| formula | symmetry | case | theory | remark | result | experiment |
|---|---|---|---|---|---|---|
| RuTiZrSr3O9 | P3m1, no. 156 | - | LDA+U | - | net magnetization 0.13 Bohr magnetons per atom | - |
| WTa3C4 | C2/c, no. 15 | -0.8% axial strain in the [100] direction | DFT-LDA | - | longest Ta bond length in the first coordination shell 2.232 Å; average strain perpendicular to the loading direction 0.216 % | - |
| rhombohedral AlBiO3 | R3c, no. 161 | +2% biaxial strain in (0001), no Poisson relaxation | MACE-MPA-0 (machine-learned potential) | - | energy relative to the unstrained structure 10.28 meV per atom; average in-plane stress (σ_xx + σ_yy)/2 (tensile > 0) 6.735 GPa | - |
| Ge2SSe | - | atomically thin sheet, +2% uniaxial strain along the shortest lattice vector | DFT-LDA | - | CBM depth below vacuum 3.61 eV | - |
| wurtzite AlAs | P63mc | - | PBE+D3(BJ) | - | incompressibility 73 GPa | AlAs (F-43m): bulk modulus = 74 GPa (X-ray diffraction in a diamond anvil cell) |
| GeSi3O8 | R3m, no. 160 | - | DFT (r2SCAN) | - | computed energy gap 5.42 eV | - |
| AgNaO | P-43m, no. 215 | - | DFT (PBE) | doubtful: it includes the strain energy of another functional's geometry | energy per atom referenced to the F-43m atomic arrangement -16.72 meV per atom | - |
| PbTl4Te3 | I4/mcm, no. 140 | - | DFT (r2SCAN) | - | lattice parameter a 8.961 Å; lattice constant c 13.31 Å; density 8.747 g cm⁻³; average nearest-neighbour interatomic distance 3.224 Å; minimum distance from Tl to its nearest neighbors 3.190 Å; longest Tl bond length in the first coordination shell 3.698 Å | a = 8.841 Å (tetragonal), density = 9.161 g/cm³ (tetragonal, calculated from measured lattice parameters, X-ray) |
| Hg2SSe | Cm, no. 8 | - | Stillinger-Weber (force field) | without LO-TO splitting | highest Γ-point phonon frequency 339 cm⁻¹ | - |
| TiSnPb2O6 | R3m, no. 160 | - | DFT (PBE) | - | density 8.316 g cm⁻³; average nearest-neighbour interatomic distance 2.088 Å; lattice parameter a 5.742 Å; lattice constant c 14.20 Å; mean distance d_avg of the 6 nearest atoms from the Sn site 2.093 Å | - |
| SiGe | Amm2, no. 38 | - | GFN1-xTB (tight binding) | without LO-TO splitting | highest Γ-point phonon frequency 407 cm⁻¹ | Si0.5Ge0.5 (diamond-type random alloy, Fd-3m): highest zone-centre phonon = 490 cm⁻¹ (film, 300 K, Raman scattering) |
| Co6ZrGe6 | P6/mmm, no. 191 | (0001) plane strained biaxially by +1.5% | DFT (PBE) | - | lattice parameter a 5.144 Å; lattice constant c 7.715 Å; density 8.270 g cm⁻³; average nearest-neighbour interatomic distance 2.454 Å; minimum distance from Ge to its nearest neighbors 2.433 Å; longest Ge bond length in the first coordination shell 2.664 Å | unstrained Co6ZrGe6 (P6/mmm): a = 5.061, c = 7.808 Å (single crystal, X-ray diffraction), density = 8.45 g/cm³ |
| ZrSiO4 | F-43m, no. 216 | fixed GeSiO4 cell | SCAN | - | computed energy gap 5.46 eV | unstrained ZrSiO4 (phase not stated): band gap = 6.5 eV (approximate) |
| beta-GaSe | - | (0001) plane strained biaxially by -0.8% | vdW-DF-cx | - | mean atomic volume 24.6 Å³ per atom | unstrained GaSe (P63/mmc): volume = 24.13 Å³/atom (diffraction) |
| ZnMgSe2 | P3m1, no. 156 | - | MS2 | - | electron effective mass 0.16 m_0 | - |
| Ni2Fe5 | C2/m, no. 12 | - | DFT (PBEsol) | - | net magnetization 1.86 Bohr magnetons per atom | - |